Calculated properties

| Crystal | Space group | Case | measured | Method | Calculated E_g [eV] |
|---|---|---|---|---|---|
| tetragonal zirconia(100) slab | - | 5.4 Å thick film | bulk ZrO2 (tetragonal, P42/nmc): band gap = 5.8 eV | PBE0@PBE | 5.12 |
| Cd2CaP2(11-20) slab | P-3m1 | 8.5 Å thick film | bulk Cd2CaP2 (P-3m1): band gap = 1.58 eV (powder, photoluminescence) | DFT-HSE06 | 1.38 |
| In2GaScN4 | I-4 | - | - | HSEsol | 2.42 |
| FeNi | - | (110) film, film thickness ~9 Å, {100}-oriented with respect to the parent cubic axes | - | DFT-PBE | 0.00 |
| BiSbS3 | C2/m | sheet, 2 layers | - | GLLB-SC | 1.71 |
| Sc4InN5 | C2/m | - | - | DFT-PBEsol | 0.66 |
| SnTiS4 | Cm | - | - | r2SCAN+rVV10 | 0.00 |
| Mg2PCl | P-6m2 | - | - | DFT-r2SCAN | 1.68 |
| theta-alumina(100) slab | - | 17.4 Å thick film | bulk Al2O3 (θ, C2/m): band gap = 7.4 eV | PBEsol+D3 | 4.07 |
| niobium pentoxide(010) slab | Pmmn | 12.9 Å thick film | bulk Nb2O5 (orthorhombic T-phase, Pbam): band gap = 3.42 eV (powder, UV-vis spectroscopy) | DFT-PBEsol | 1.22 |
| In4TeSeS2 | Cm | sheet, 1 monolayer | - | HSE06@PBE | 2.04 |
| WMoTa2S8 | - | sheet | - | DFT-PBEsol | 0.00 |
| rhombohedral germanium telluride(11-20) slab | - | 10.6 Å thick film | bulk GeTe (distorted rock salt, R3m): band gap = 0.6 eV | DFT-PBE | 0.69 |
| GeSe2 | - | (110) film, about 7 Å thick, with O for the outermost Se | - | DFT-PBE | 0.00 |
| GaIn2YN4(010) slab | Cm | 3.6 Å thick film | - | DFT-PBE | 1.43 |
| fcc iridium(110) slab | Fm-3m | 8.1 Å thick film | bulk Ir (fcc, Fm-3m): band gap = 0 eV (a metal, no gap) | optB88-vdW | 0.00 |
| InGaPAs | Pm | - | - | HSE06@PBE | 1.17 |
| ordered Ge0.8Si0.2(100) slab | C2/m | 17.2 Å thick hydrogen-passivated film | bulk Ge0.8Si0.2 (alloy, Fd-3m): band gap = 0.86 eV (single crystal) | HSE06@PBE | 1.28 |
| Ga2Ge2O7(001) slab | C2/c | 9.3 Å thick film | - | HSE06@PBE | 4.50 |
| ordered Sb2Se1.5S1.5 | P2/m | - | Sb2Se1.5S1.5 (alloy, Pnma): band gap = 1.33 eV (nanostructure, optical absorption) | DFT (LDA) | 0.00 |
| KInTe2 | I4/mcm | (101) surface, 11.4 Å film | - | HSE06@PBE | 1.97 |
| CsGeBr2Cl(010) slab | Cm | 12.0 Å thick film | - | DFT-PBE | 2.61 |
| WMo2 | Fmmm | (001) surface, 13.3 Å film | - | PW91 | 0.00 |
| In4NPAs2 | Cm | - | - | DFT-PBE | 0.00 |
| Ga3AlEu | I4mm | - | - | DFT-PBE | 0.00 |
| LiPbN | P42/mmc | - | - | HSEsol | 0.00 |
| InSe | R3m | sheet, 3 layers | InSe (R3m): band gap = 1.39 eV (nanostructure, 7 layers, 300 K, Photoluminescence) | rSCAN | 1.19 |
| TiS | - | (11-20) film, about 8 Å thick | - | DFT-r2SCAN | 0.00 |
| ordered K2Se0.5Te0.5(11-20) slab | R-3m | 5.6 Å thick film | - | HSE06@PBE | 2.53 |
| SnAlNb6 | Pm-3 | - | - | DFT-r2SCAN | 0.00 |
| Al2GaP2As(010) slab | Imm2 | 11.7 Å thick film | - | DFT-PBE | 1.02 |
| InGaSe2 | Cm | sheet, 3 layers | - | r2SCAN+D3(BJ) | 1.46 |